{"formula": "cesium nickel chloride", "sg": "No. 194", "case": "Cu(Ni) defect, 25% Cu-doped", "xc": "r2SCAN", "calculated widest gap near the Fermi level [eV]": 2.449, "calculated gap between filled and empty levels [eV]": 0.902, "experiment": "undoped CsNiCl3 (P63/mmc): optical gap = 3.51 eV (powder, diffuse reflectance)"}
{"formula": "cubic potassium tantalate", "case": "Ti(Ta) defect, 1 out of 8", "xc": "PBE", "calculated widest gap near the Fermi level [eV]": 2.027, "calculated gap between filled and empty levels [eV]": 0.000, "experiment": "undoped KTaO3 (Pm-3m): band gap = 3.5 eV (powder, diffuse reflectance)"}